Calculated properties

Compound & Symmetry & System & Functional & Remark & Result & measured \\
\hline
ordered Hf0.25Zr0.5Ti0.25N & R3m & - & r²SCAN & - & density of electronic states g(E) within roughly 0.4 eV on either side of the Fermi level 0.334 states/eV per atom & - \\
GeBi2Sb2S7 & P3m1 & - & rVV10 & - & computed largest Eg near the Fermi energy 0.480 eV; computed highest occupied to lowest unoccupied eigenvalue gap 0.480 eV & - \\
MoSi2-type Ti2Zn & I4/mmm & (110) surface, 8.5 Å film & RPBE & - & density of electronic states g(E) within roughly 0.2 eV on either side of the Fermi level 1.649 states/eV per atom & - \\
ZrTiGe2Si2 & C2 & - & PET-MAD-S 1.6 (machine-learned potential) & - & VRH shear modulus G 76.48 GPa; isotropic Young's modulus in the Voigt–Reuss–Hill (VRH) scheme 186.4 GPa; ν_VRH 0.219; polycrystalline longitudinal sound velocity 6.055 km/s; transverse elastic wave velocity in the polycrystal 3.632 km/s; θD^el 472.2 K & - \\
zinc-blende indium(III) arsenide & F-43m & neutral interstitial As, 32-atom cell & GGA-PBEsol & doubtful: the moment doesn't fit the electron count, so bands are partly filled on this k-mesh & total magnetic moment per cell 0.852 μB; largest atomic spin magnetic moment 0.128 μB & - \\
zinc-blende ZnSe (110) & - & 8.0 Å film & HSE & - & electron affinity χ 3.29 eV & electron affinity = 4.12 eV ((110) face, photoemission ionisation energy minus band gap) \\
tetragonal silicon(IV) sulfide (110) & - & 13.3 Å film & GGA-PBEsol & - & electron affinity χ 4.34 eV & - \\
GaAlN2 & P4/mmm & (110) surface, 12.4 Å film & r2SCAN+SOC & - & electron affinity χ 2.99 eV & - \\
Ti2TaMo3 & Cmmm & - & EAM (force field) & - & softest optical mode frequency at q = 0 (negative if unstable) 48.39 cm^-1 & - \\
K4P3 & Cmcm & - & r2SCAN+D3(BJ) & - & density of electronic states g(E) within roughly 0.4 eV on either side of the Fermi level 0.263 states/eV per atom & - \\
wurtzite cadmium(II) telluride (10-10) & P63mc & 4.0 Å film & GGA-PBEsol & - & average nearest-neighbour interatomic distance 2.750 Å; separation of the film's two opposite outermost atomic planes 2.083 Å; minimum distance between any two atoms 2.750 Å & - \\
CsCl-type PdAl (110) & - & 8.6 Å film & GGA-PBEsol & - & average nearest-neighbour interatomic distance 2.573 Å; separation of the film's two opposite outermost atomic planes 6.500 Å; minimum distance between any two atoms 2.517 Å & - \\
CsCl-type RuTi (110) & - & 6.5 Å film & GGA-PBEsol & - & WF 4.67 eV & - \\
ordered Sn0.5Ge0.5O2 (010) & Cmmm & 6.6 Å film & PBE+D3 & - & IP 7.67 eV & - \\
ordered Ge0.375Si0.625 & Pm & As replacing Si (site 1 of 5), 5% As & GGA-PBE & - & computed largest Eg near the Fermi energy 0.311 eV; computed highest occupied to lowest unoccupied eigenvalue gap 0.000 eV & - \\
PtNiCuAl3 & P4mm & (110) surface, 8.4 Å film & r²SCAN & doubtful & WF 4.76 eV & - \\